Computed values

Within HSE06, B1 Be3 F16 K4 Li3 (Cc) is found to have a calculated band gap of 9.03 eV.

Within rev-vdW-DF2, In3 Nb1 S2 (P-6m2) is found to have a formation energy of -0.64 eV per atom.

Within r2SCAN+rVV10, Cs6 Pt1 Te2 (Fm-3m) is found to have a density of 5.07 g/cm³, an energy above competing phases of 99 meV/atom and a cohesive energy of 2.53 eV/atom.

Ba1 Nb2 Se6 W1 (P-6) was studied in r2SCAN, where its formation energy equals -1.20 eV per atom.

Tl2SnCl6 (thallium hexachlorostannate) (Fm-3m) was studied in r2SCAN+rVV10, where its density equals 5.11 g/cm³, its energy above competing phases equals -81 meV/atom and its cohesive energy equals 3.09 eV/atom.

Within HSE06, InTe (P63/mmc) is found to have a calculated band gap of 1.01 eV. As measured, InTe (P63/mmc) has a band gap of 1.8 eV (film, 2 layers, scanning tunnelling spectroscopy).

ScBeC (P-6m2) was studied in r2SCAN, where its plasma energy in r2SCAN equals 4.94 eV, its resistivity at 300 K of a square wire 8 nm wide in r2SCAN equals 21.1 μΩ cm, its phonon-limited resistivity at 77 K by Ziman's formula in r2SCAN equals 0.55 μΩ cm, its rise of the phonon-limited resistivity with temperature at 300 K equals 0.51 % per K, its Drude lifetime of the electrons at 300 K in r2SCAN equals 13.9 fs and its ratio of the highest to the lowest resistivity by direction in r2SCAN equals 1.14.

Hg2 Li3 Ra1 (P6/mmm) was studied in r2SCAN, where its volume equals 26.0 Å³ per atom.

Within HSE06, β-strontium bromide (Fm-3m) is found to have a calculated least direct gap of 5.62 eV.

Within r2SCAN+rVV10, In3 La3 Sn1 Te7 (R3) is found to have a density of 5.89 g/cm³, an energy above competing phases of 110 meV/atom and a cohesive energy of 4.04 eV/atom.

Al1 Cu1 Li2 (Fm-3m) was studied in r2SCAN, where its magnetic moment equals 0.00 μB per atom.

Ca1 Ge1 O5 Sn1 (C2/c) was studied in HSE06, where its volume equals 12.9 Å³ per atom.

Within r2SCAN+rVV10, Y3As2Te (P-3m1) is found to have a magnetic moment of 0.00 μB per atom.

Nb1 Nd1 O6 Ti1 (P21/c) was studied in HSE06 (remark: 4f levels left out), where its calculated band gap equals 4.55 eV.

Within a calculation of effective masses (r2SCAN on HSE06+D3's structure, without spin-orbit coupling), Br2 O1 Pd2 (I41/amd) is found to have a greater of the two carriers' density-of-states masses in r2SCAN of 3.76 mₑ.

Within r2SCAN, CaHBr (P4/nmm) is found to have an electron effective mass of 0.68 electron masses.

O10 Pb2 Ta3 Tl1 (Cmcm) was studied in r2SCAN (remark: or more), where its electron mass in the heaviest direction equals 50 mₑ and its hole mass in the heaviest direction equals 50 mₑ.

Within r2SCAN, Ba1 Pt2 Ra3 (P-3m1) is found to have a formation energy of -0.66 eV per atom.

Within r2SCAN+rVV10, Ba1 Mn2 Sb2 (P-3m1) is found to have a largest atomic moment of 4.26 μB, a magnetisation of 0.00 T and a lead of parallel spins over the best other order of -203.8 meV per magnetic atom. Experiment gives Ba1 Mn2 Sb2 (I4/mmm) an ordered moment of 3.83 μB (for Mn, at 6 K, by neutron diffraction, on a single crystal).

Within r2SCAN, ordered MnAs0.25P0.75 (Pm) (remark: the magnetic order is undecided) is found to have a largest atomic moment of 2.99 μB, a magnetisation of 0.00 T, a size of the spin polarisation at Fermi level of 6 % and a lead of parallel spins over the best other order of -83 meV per magnetic atom.

Within r2SCAN, HgHfF6 (I4/m) (remark: without LO-TO splitting) is found to have a highest zone-center phonon of 642 cm⁻¹.

Within r2SCAN with spin-orbit coupling, Ag4 Br1 Sb1 Se4 (I-4) is found to have a Rashba coefficient of the conduction edge in r2SCAN of 0.03 eV Å and a valley splitting of the valence edge in r2SCAN of 0.000 meV.

Within r2SCAN, Bi1 Pt1 Zr1 (F-43m) is found to have a density of 11.66 g/cm³, an energy above competing phases of 179 meV/atom, a cohesive energy of 5.18 eV/atom and a states at Fermi level of 1.21 per eV per atom.

Cs3Li3BiSb (R3m) (temperature: 300) was studied in Boltzmann equation in PET-OMAD, on a structure that the potential relaxed and DFT didn't, where its share of the lattice thermal conductivity that is tunnelling between modes at 300 K by the Boltzmann equation in a learned potential equals 23 %, its share of the heat-carrying phonons' scattering that is by four-phonon collisions at 300 K by the Boltzmann equation in a learned potential equals 21 % and its free path beyond which half of the heat is carried at 300 K by the Boltzmann equation in a learned potential equals 2.7 nm.

Within r2SCAN+rVV10, Ca2 N1 Tl9 (P-3m1) is found to have a calculated band gap of 0.00 eV.

Within derived from G₀W₀@r2SCAN, CaMgSi (calcium magnesium silicide) (P4/nmm) is found to have a calculated band gap by G0W0 of 0.61 eV. In the lab, CaMgSi (Pnma) shows a band gap of 0.26 eV (photoemission).

Within r2SCAN, Hg1 Na1 (I213) is found to have a density of 7.48 g/cm³, a cohesive energy of 1.02 eV/atom and a states at Fermi level of 0.396 per eV per atom.

Na4HgTlSb (R3m) was studied in PBE, where its formation energy equals -0.28 eV per atom.

P1 S1 Tm1 (Pnma) was studied in HSE06 (remark: 4f levels left out), where its calculated band gap equals 0.55 eV.

Within r2SCAN+rVV10, Be1 N2 Th1 (Cmc21) (remark: without LO-TO splitting) is found to have a highest zone-center phonon of 884 cm⁻¹.

Within r2SCAN, Ge1 Na2 S3 (P21/c) is found to have a density of 2.53 g/cm³, an energy above competing phases of -13 meV/atom and a cohesive energy of 3.48 eV/atom. In experiments on it, the density is 2.51 g/cm³ (monoclinic).

Within r2SCAN, Be3 Os2 Pd2 (I4/mmm) is found to have a formation energy of -0.38 eV per atom.